## K$_4$ZnBi$_2$ [C222$_1$]
r2SCAN results
formation energy: -0.49 eV per atom

## ZrSe$_3$ [P2$_1$/m], temperature: 300
Boltzmann equation in r2SCAN+rVV10 results
mean lattice thermal conductivity at 300 K by the Boltzmann equation in r2SCAN: 4.44 W/(m K)
lattice thermal conductivity in r2SCAN with dispersion forces at 300 K in the worst direction: 0.93 W/(m K)
ratio of the best direction's lattice thermal conductivity to the worst's at 300 K by the Boltzmann equation in r2SCAN: 8.47
mean width of the phonons, as a share of their frequency, in r2SCAN with dispersion forces at 300 K: 2.2 %
share of the lattice thermal conductivity that is tunnelling between modes at 300 K by the Boltzmann equation in r2SCAN: 2.00 %
lab value: thermal conductivity 5.4 W/(m K) (polycrystal, 82% dense, 300 K, PPMS)

## M'-LuTaO4 [P2/c]
r2SCAN results
lattice thermal conductivity along a at 300 K by the Boltzmann equation in r2SCAN: 5.54 W/(m K)
lattice thermal conductivity along b at 300 K by the Boltzmann equation in r2SCAN: 2.99 W/(m K)
lattice thermal conductivity along c at 300 K by the Boltzmann equation in r2SCAN: 5.82 W/(m K)
free path beyond which half of the heat is carried at 300 K by the Boltzmann equation in r2SCAN: 12.3 nm
mean lattice thermal conductivity with one isotope of each element at 300 K by the Boltzmann equation in r2SCAN: 4.81 W/(m K)
share of the heat-carrying phonons' scattering that is by four-phonon collisions at 300 K by the Boltzmann equation in r2SCAN: 7.9 %

## ZnInGeAs$_3$ [Cm]
r2SCAN results
formation energy: -0.26 eV per atom

## trirutile-type Li$_2$MoF$_6$
r2SCAN results
density: 3.74 g/cm³
energy above competing phases: -33 meV/atom
cohesive energy: 4.51 eV/atom

## ZrMn6Ga2Sn4 [P6/mmm]
r2SCAN results
bulk modulus: 83 GPa

## ZrBi$_2$ [I4/mmm]
r2SCAN+rVV10 results
volume: 25.6 Å³ per atom

## SrSnTeO6 [P312]
r2SCAN with the gap of HSE06, with independent particles results
highest principal refractive index at 532 nm: 1.83